First-principles data

tetragonal RuRh$_2$Pt (space group P4/mmm)
functional: GGA-PBEsol
density of states within about 0.2 eV of the Fermi energy: 0.999 states/eV per atom
Fermi-surface average of v$_F$: 5.010 10⁵ m/s
G$_H$: 169.3 GPa
polycrystalline Young's modulus (Hill): 428.8 GPa
elastic stiffness constant C$_{11}$: 596.8 GPa
elastic stiffness constant C$_{12}$: 121.2 GPa

trigonal ZnLaNi$_2$As$_2$ (space group P$\bar{3}$m1)
functional: GGA-PBEsol
min. optical phonon freq. at Γ (imag. as negative): 94.63 cm-1
basal-plane ρ$_e$-ph at 300 K: 55.19 μΩ cm
ρ$_{ph}$(300 K) along c: 65.61 μΩ cm
electron-phonon coupling parameter: 0.599
300 K electron mean free path: 3.471 nm

monoclinic SO$_3$ (space group P2$_1$/c)
functional: r²SCAN+D3(BJ)
atomic volume: 13.0 A^3/atom
observed: volume 13.78 Å³/atom (diffraction)

Hf2TiS4Se2 (space group Cm)
functional: r²SCAN+D3(BJ)
computed VBM–CBM gap: 0.64 eV

4H-SiC (space group P63mc), +1% biaxial strain in the (10-10) plane
functional: HSE
computed VBM–CBM gap: 3.02 eV
observed: unstrained SiC (4H, P63mc): band gap 3.23 eV (approximate)

tetragonal BaAuMg$_2$Si (space group I4mm)
functional: HSE
remark: without LO-TO splitting
maximum zone-center phonon frequency (no LO-TO splitting): 283 cm-1

gamma-MoC, +2% biaxial strain in the (0001) plane, other dimensions held
functional: GGA-PBEsol
min. optical phonon freq. at Γ (imag. as negative): 511.9 cm-1

rhombohedral Ga$_2$Al$_5$Sb$_7$ (space group R3m)
functional: HSE
computed VBM–CBM gap: 1.31 eV

PbZrF6 (space group Fm-3m)
functional: PET-MAD-S 1.6 (machine-learned potential)
min. optical phonon freq. at Γ (imag. as negative): 16.62 cm-1

orthorhombic Cs$_3$RbSr$_2$Ca$_2$As$_4$ (space group Fmm2)
functional: GGA-PBEsol
remark: doubtful
low-frequency dielectric constant: 14.0

triclinic MgHgIn$_2$F$_{10}$ (space group P$\bar{1}$)
functional: LDA
remark: doubtful: it includes the strain energy of another functional's geometry
formation energy from the elements: -2.54 eV per atom

stannite-type Cu$_2$HgGeS$_4$, -2.25% uniaxial strain along [110]
functional: mTASK
computed E$_g$^dir: 0.837 eV
observed: unstrained Cu2HgGeS4 (high-temperature orthorhombic, Pmn21): band gap 1.6 eV

Sn2Pb3Se6 (space group C2), on the lattice of Sn2Ge3Se6
functional: GGA-PBEsol
min. optical phonon freq. at Γ (imag. as negative): 38.37 cm-1

monoclinic ZrSnS$_2$Se$_2$ (space group C2/m)
functional: r²SCAN
computed VBM–CBM gap: 0.42 eV

trigonal MgCd$_2$SSe$_2$ (space group P3m1)
functional: PET-OMat-S (machine-learned potential)
remark: without LO-TO splitting
maximum zone-center phonon frequency (no LO-TO splitting): 261 cm-1

rhombohedral Al$_7$P$_2$As$_3$Sb$_2$ (space group R3m)
functional: GFN1-xTB (tight binding)
min. optical phonon freq. at Γ (imag. as negative): -36.14 cm-1